DFT results

C3H5N9 (P-1), at 1.5 gigapascals
functional: rVV10
volume: 9.0 Å³ per atom
expt.: C3H5N9 (P-1) at ambient pressure: volume = 9.92 Å³/atom (150 K, diffraction)

CuY2O4 (I4/mmm)
functional: PBEsol
density: 6.001 g/cm³
mean distance to the nearest neighbour: 2.091 Å
lattice constant a: 3.823 Å
lattice constant c: 11.56 Å
mean distance from the Y site to its 8 nearest neighbours: 2.409 Å
expt.: a = 3.86, c = 11.72 Å (powder, X-ray diffraction)

PdCo3 (P63/mmc), spins 120° order
functional: r²SCAN
net magnetic moment: 0.00 μB per atom

MnNa2F6 (P-31m), ↑↓↑↓ spin stacking of (0001) planes
functional: PBEsol
volume: 12.5 Å³ per atom

PtZr2S6 (P-3m1)
functional: LDA
mean electron effective mass: 0.57 electron masses

BiCaBaBr (R-3m), uniaxial [1-100] strain of -4.5%, laterally clamped
functional: PET-OMAD-S (machine-learned potential)
energy relative to the unstrained cell: 10.45 meV/atom
uniaxial stress, positive in tension: -2.022 GPa

MgMnIrPt (F-43m)
functional: HSE06
remark: not the ground state
formation energy: -0.61 eV per atom

CrVB2 (Amm2)
functional: PBEsol
formation energy: -0.74 eV per atom

Nb3TiS4Se4 (P3m1)
functional: optB88-vdW+SOC
density of states within about 0.4 eV of the Fermi level: 0.633 states/eV per atom
largest spin moment on one atom: 0.131 μB
largest orbital moment on one atom, in size: 0.001 μB

Al3Pt2Ta (P4/mmm)
functional: MS0
density of states within about 0.2 eV of the Fermi level: 0.395 states/eV per atom

Mn5Pt4Au (P4/mmm), spins alternating (100) planes
functional: HSE06
density of states within about 0.4 eV of the Fermi level: 0.239 states/eV per atom
largest spin moment on one atom: 4.361 μB

TiLi2Na2S2O2 (C2/m), at 4 gigapascals
functional: HSE06
theoretical band gap: 1.01 eV

AlIr2Ca2 (Immm), uniaxial [001] strain of +1.5%, laterally clamped
functional: PBEsol
theoretical band gap: 0.00 eV

Mn2N (P6_3/mmc)
functional: r²SCAN
elastic constant C33: 728.1 GPa
elastic constant C44: 175.4 GPa
Poisson's ratio (Hill average): 0.255
longitudinal speed of sound in a polycrystal: 8.790 km/s
transverse speed of sound in a polycrystal: 5.039 km/s
elastic Debye temperature: 813.9 K

Zr5SSe9 (P3m1), at 1.5 gigapascals
functional: PET-OMAD-S+D3(BJ) (machine-learned potential)
volume: 21.7 Å³ per atom

C4H10F4SnS2 (P2_1/c)
functional: rVV10
theoretical smallest direct gap: 3.751 eV